First-principles data

Task: estimate the PBEsol result for As1 O6 Sn1 Ta1 [P312] (remark: without LO-TO splitting).
Answer: ω_max(Γ) 758 cm⁻¹

Q: What does MACE-MPA-0 (machine-learned potential) give for Ba1 Ca4 Te5 [C2/m] (remark: without LO-TO splitting)?
A: The ω_max(Γ) is 175 cm⁻¹.

Task: estimate the PBEsol result for C3 N2 Ti6 [C2/m] (remark: without LO-TO splitting).
Answer: ω_max(Γ) 743 cm⁻¹

Task: estimate the HSE06 result for Cd5 Pb1 Te6 [R3] (remark: without LO-TO splitting).
Answer: ω_max(Γ) 147 cm⁻¹

Q: What does r2SCAN+D3(BJ) give for Al1 Ga1 O3 [R3m] (remark: without LO-TO splitting)?
A: The ω_max(Γ) is 742 cm⁻¹.

Task: estimate the PET-OMat-S (machine-learned potential) result for Al1 As4 Ga2 In1 [Amm2] (uniaxially strained by -3% along [100]) (remark: without LO-TO splitting).
Answer: ω_max(Γ) 341 cm⁻¹

Q: What does PET-OMat-S (machine-learned potential) give for Mo1 Si8 V1 W2 [Pmmm] (remark: without LO-TO splitting)?
A: The ω_max(Γ) is 447 cm⁻¹.

Task: estimate the r2SCAN result for Au2 In1 O6 Sc1 [P2/m] (remark: without LO-TO splitting).
Answer: ω_max(Γ) 766 cm⁻¹

Task: estimate the PBEsol result for As1 In4 N3 [P3m1] (uniaxially strained by -2.4% along [0001]) (remark: doubtful: the k-mesh, or the interpolation on it, may be too coarse; without LO-TO splitting).
Answer: ω_max(Γ) 536 cm⁻¹

Q: What does PET-OMat-S (machine-learned potential) give for LuAgZn2 [Fm-3m] (remark: without LO-TO splitting)?
A: The ω_max(Γ) is 164 cm⁻¹.

Q: What does SevenNet-0 (machine-learned potential) give for Ir1 Mo1 Nb1 Ti1 [F-43m] (remark: without LO-TO splitting)?
A: The ω_max(Γ) is 184 cm⁻¹.

Q: What does r2SCAN give for Ir5 Ta3 [Amm2] (under 12 GPa pressure) (remark: without LO-TO splitting)?
A: The ω_max(Γ) is 227 cm⁻¹.

Task: estimate the SevenNet-l3i5 (machine-learned potential) result for Al1 Mo2 [P-3m1] (remark: without LO-TO splitting).
Answer: ω_max(Γ) 274 cm⁻¹

Task: estimate the r2SCAN result for K1 O2 Tl1 [R-3m] (remark: without LO-TO splitting).
Answer: ω_max(Γ) 430 cm⁻¹

Task: estimate the PBEsol result for MgCd5S2Te4 [P3m1] (at 1.5 GPa) (remark: without LO-TO splitting).
Answer: ω_max(Γ) 372 cm⁻¹

Q: What does r2SCAN give for SrIn2O4 [P21/m] (remark: without LO-TO splitting)?
A: The ω_max(Γ) is 587 cm⁻¹.

Experiment gives In2 O3 (cubic bixbyite, Ia-3) a highest zone-centre phonon of 628 cm⁻¹ (powder, 300 K, Raman scattering).
Task: estimate the LDA result for In2 O3 [P63/mmc] (remark: without LO-TO splitting).
Answer: ω_max(Γ) 621 cm⁻¹

Q: What does r2SCAN give for MoRh [P4/mmm] (remark: without LO-TO splitting)?
A: The ω_max(Γ) is 190 cm⁻¹.

Task: estimate the PBEsol result for B1 Ga1 Ta2 [R3m] (remark: without LO-TO splitting).
Answer: ω_max(Γ) 710 cm⁻¹

Q: What does MACE-MPA-0 (machine-learned potential) give for Ga6 In1 P4 Sb3 [Cm] (in the InGa6As4Sb3 lattice) (remark: without LO-TO splitting)?
A: The ω_max(Γ) is 306 cm⁻¹.

Task: estimate the HSE06+D3 result for Hf1 Pt1 S4 [P-3m1] (ε_biax = -1% in the (0001) plane) (remark: without LO-TO splitting).
Answer: ω_max(Γ) 353 cm⁻¹

Q: What does r2SCAN give for Cu8 Ni1 [I4/mmm] (remark: without LO-TO splitting)?
A: The ω_max(Γ) is 238 cm⁻¹.

Q: What does MACE-MPA-0 (machine-learned potential) give for alpha-Ta2C (+3.6% shear, axes [11-20] and [1-100]) (remark: without LO-TO splitting)?
A: The ω_max(Γ) is 592 cm⁻¹.

Task: estimate the PBEsol result for MgCu2GeSe4 [I-42m] (-3% uniaxial strain along [001]) (remark: without LO-TO splitting).
Answer: ω_max(Γ) 278 cm⁻¹